Computed values

Compound & Symmetry & Case & Theory & Remark & Result & expt. \\
\hline
TaReS2Se2 & P3m1 & - & r2SCAN+D3(BJ) & - & ρ_calc 8.226 g/cm^3; average distance from each atom to its closest neighbor 2.463 Å; lattice parameter a 3.350 Å; lattice parameter c 12.24 Å; ⟨d⟩ from the Re site to its 6 NNs 2.450 Å & - \\
Hg7Sn & Fm-3m & - & r2SCAN+SOC & - & mean atomic volume 24.9 A^3/atom & - \\
TaWMoSi6 & Fmm2 & - & r²SCAN & - & mean atomic volume 13.7 A^3/atom & - \\
post-perovskite magnesium metagermanate & - & biaxially strained by -1% in the (100) plane & rigid-ion Morse (force field) & - & mean atomic volume 9.2 A^3/atom & unstrained MgGeO3 (C2/c): volume = 10.88 Å³/atom (293 K, diffraction) \\
VInSbF6 & P3 & biaxially strained by +2% in the (0001) plane & rVV10 & - & max. atomic spin moment m_s 2.286 Bohr magnetons; strain energy 3.031 meV atom⁻¹; average in-plane stress (tensile positive) 1.480 GPa & - \\
Cd4S2SeTe & I-4 & - & GGA-PBEsol & without LO-TO splitting & highest Γ-point phonon frequency 273 cm-1 & - \\
CdZnSSe & Pmm2 & +2.4% biaxial strain in the (001) plane & Stillinger-Weber (force field) & - & strain energy 9.098 meV atom⁻¹; average in-plane stress (tensile positive) 2.509 GPa & - \\
AlBP2 & P3m1 & uniaxial [11-20] strain of +1% & PET-MAD-S 1.6 (machine-learned potential) & - & mean atomic volume 16.1 A^3/atom & - \\
L12 PtPd3 & Pm-3m & biaxially strained by -3% in the (001) plane & optB86b-vdW & - & DOS near E_F (about ±0.2 eV) 1.845 states/eV per atom; strain energy 18.09 meV atom⁻¹; average in-plane stress (tensile positive) -6.793 GPa & - \\
Zr2AgAl & P4/mmm & - & MS-B86bl & - & mean atomic volume 19.4 A^3/atom & - \\
ScAl3Ga2N6 & P3m1 & - & r²SCAN & - & m_e* 1.02 m0 & - \\
tetragonal BaTiO3 & P4mm & - & HSE & - & calculated minimum direct band gap 3.878 eV & smallest direct gap = 3.13 eV (tetragonal, single crystal, 298 K, from k^2 extrapolation, optical absorption edge) \\
Mg3HgS3Te & Pmm2 & - & PET-MAD-S 1.6 (machine-learned potential) & - & B_0 52 GPa & - \\
Ti6Zn2C & P-62m & - & MACE-MPA-0 (machine-learned potential) & - & second-order elastic constant C44 60.54 GPa; polycrystalline Poisson's ratio ν (Hill average) 0.308; polycrystalline longitudinal sound velocity 6.069 km/s; polycrystalline transverse sound velocity 3.196 km/s; elastic Debye temperature θ_D 433.9 K & - \\
La2Rh4ZnGe3 & P-4m2 & - & GGA-PBEsol & - & DOS near E_F (about ±0.2 eV) 0.667 states/eV per atom; modulus of rigidity (Hill average) 35.70 GPa; Young's modulus (Voigt–Reuss–Hill average) 98.79 GPa; second-order elastic constant C11 177.4 GPa; second-order elastic constant C12 120.2 GPa; second-order elastic constant C13 124.1 GPa & - \\
infinite-layer SrCuO2 & P4/mmm & -1.6% biaxial strain in the (001) plane & HSE & - & DOS near E_F (about ±0.2 eV) 0.134 states/eV per atom; strain energy 8.010 meV atom⁻¹; average in-plane stress (tensile positive) -6.267 GPa & - \\
Zn3TeS2 & I212121 & biaxially strained by +2% in the (001) plane & MACE-MPA-0 (machine-learned potential) & - & mean atomic volume 21.5 A^3/atom & - \\
SrBi2HfO6 & R3 & pressure: 9 GPa & HSE & - & calculated VBM–CBM gap 4.15 eV & - \\
MgAgInSe3 & Cm & - & HSE & - & calculated VBM–CBM gap 1.19 eV & - \\
Si & Ia-3 & -0.5% biaxial strain in the (111) plane & modified Tersoff (force field) & - & strain energy 0.290 meV atom⁻¹; average in-plane stress (tensile positive) -0.566 GPa & - \\
Cu2PS4 & I-42m & biaxially strained by +2.4% in the (001) plane & HSE & - & mean atomic volume 20.3 A^3/atom & - \\
rutile lead dioxide & - & +1.5% (110) biaxial strain, out-of-plane dimension fixed & r²SCAN & - & average distance from each atom to its closest neighbor 2.186 Å; shortest O–X distance (X in the first shell) 2.173 Å; d_max from O to its first coordination shell 2.209 Å & - \\
PbZrO3 & P21/m & at 16 GPa & DD-RSH-CAM & - & calculated minimum direct band gap 4.407 eV & - \\
Y3Au2Si & P4/mmm & with the lattice vectors of Y3Au2Ga & BLYP & - & calculated VBM–CBM gap 0.00 eV & - \\